* CrOsF<sub>8</sub> (C2/m): r²SCAN+U volume 12.5 Å³/atom
* KNaCr<sub>2</sub>F<sub>6</sub> (Pc): DFT (PBE) D<sub>calc</sub> 3.23 g/cm³, E<sub>coh</sub> per atom 4.15 eV atom⁻¹
* Cs3InH6 (I4/m): r2SCAN meta-GGA volume 21.3 Å³/atom
* Gd(NH2)3 (P63/m): r²SCAN+rVV10 calculated bandgap energy 3.30 eV
* GdCuGe (P-6m2): r2SCAN meta-GGA formation enthalpy -0.69 eV atom⁻¹
* CrRh (P6<sub>3</sub>/mmc): r2SCAN meta-GGA formation enthalpy -0.07 eV atom⁻¹
* Y<sub>5</sub>Si<sub>3</sub> (P6<sub>3</sub>/mcm): r2SCAN meta-GGA formation enthalpy -0.78 eV atom⁻¹
* RbCdF<sub>3</sub> (I4/mcm): r²SCAN+rVV10 D<sub>calc</sub> 5.04 g/cm³, energy relative to competing phases -14 meV per atom, E<sub>coh</sub> per atom 3.71 eV atom⁻¹; vs measured: RbCdF3 (perovskite (cubic), Pm-3m): density 4.971 g/cm³ (298 K, X-ray)
* LuScF6 (Fm-3m): r2SCAN meta-GGA ion-clamped dielectric constant (r²SCAN) 2.02
* CaLaAl<sub>2</sub> (Amm2): r2SCAN meta-GGA calculated bandgap energy 0.00 eV
* NbBr<sub>5</sub> (P6<sub>3</sub>/mmc): HSE06+D3 calculated bandgap energy 2.87 eV; vs measured: NbBr5 (phase not stated): band gap 2.0 eV
* CeAl<sub>2</sub> (P6/mmm): r2SCAN meta-GGA volume 22.8 Å³/atom; vs measured: CeAl2 (Fd-3m): volume 21.74 Å³/atom (diffraction)
* CaThO<sub>3</sub> (R3c): HSE06 hybrid DFT formation enthalpy -3.50 eV atom⁻¹
* Ti<sub>2</sub>CrH<sub>6</sub> (P-3m1): DFT (PBE) net magnetization 0.00 Bohr magnetons per atom
* NaEuMo<sub>2</sub>O<sub>8</sub> (I-4): the free ion's multiplets effective paramagnetic moment μ<sub>eff</sub> of the isolated f-electron ion at 300 K 3.1 Bohr magnetons
* Rh<sub>2</sub>TeBr<sub>5</sub> (C2/m): r²SCAN+D4 D<sub>calc</sub> 5.90 g/cm³, energy relative to competing phases 5 meV per atom
* Pb2CdTeO6 (C2/c): r2SCAN meta-GGA volume 14.1 Å³/atom
* CsCl-type LuRh: DFT (PBE) rigidity modulus 47.2 GPa, E-modulus 125 GPa
* K<sub>2</sub>Pb<sub>2</sub>TeSe<sub>2</sub> (Fdd2): r²SCAN+rVV10 net magnetization 0.00 Bohr magnetons per atom
* NiCoF<sub>6</sub> (C2/m): r²SCAN+U D<sub>calc</sub> 4.02 g/cm³, energy relative to competing phases 32 meV per atom
* Ba<sub>2</sub>CuScS<sub>4</sub> (Fddd): DFT (PBE) formation enthalpy -1.61 eV atom⁻¹
* K<sub>2</sub>Mn<sub>2</sub>FeS<sub>4</sub> (Ccc2): DFT (PBE) calculated bandgap energy 0.17 eV
* α-RuP4 (P21/c): DFT (PBE) formation enthalpy -0.46 eV atom⁻¹
* TlBiPo<sub>2</sub> (P6<sub>3</sub>/mmc), start: r²SCAN: G₀W₀@r²SCAN lowest direct E<sub>g</sub>^QP (G0W0 from r2SCAN) 0.51 eV, ΔE<sub>g</sub> (direct minus fundamental, G0W0 from r²SCAN) 0.02 eV
* PuOF<sub>2</sub> (P6<sub>3</sub>/mmc): r²SCAN+rVV10 D<sub>calc</sub> 10.53 g/cm³, E<sub>coh</sub> per atom 5.83 eV atom⁻¹
* CsAgPtCl<sub>6</sub> (F-43m): DFT-LDA formation enthalpy -0.99 eV atom⁻¹
* CsSbP<sub>2</sub>S<sub>6</sub> (P2<sub>1</sub>): HSE06 hybrid DFT calculated minimum direct energy gap 3.12 eV
* CoAuF<sub>6</sub> (I4/m): r²SCAN+U volume 16.3 Å³/atom
* K<sub>3</sub>BP<sub>2</sub> (C2/c): DFT (PBE) volume 29.7 Å³/atom; vs measured: volume 29.20 Å³/atom (diffraction)
* K2AuAlAs2 (P42/m): r2SCAN meta-GGA D<sub>calc</sub> 4.41 g/cm³, energy relative to competing phases -1 meV per atom, E<sub>coh</sub> per atom 3.06 eV atom⁻¹
* CdMnO<sub>2</sub> (C2/m), start: HSE06: G₀W₀@HSE06 QP energy gap E<sub>g</sub> from HSE06-based G0W0 1.68 eV, spin-conserving E<sub>g</sub>^dir (G0W0/HSE06) 1.85 eV, spin splitting of the conduction band edge (HSE06+G0W0) 0.00 eV, exchange splitting of the valence band maximum from G0W0 on top of HSE06 0.00 eV
* Sc<sub>3</sub>Pd<sub>3</sub>SbAs<sub>2</sub> (P-62m): r2SCAN meta-GGA formation enthalpy -1.15 eV atom⁻¹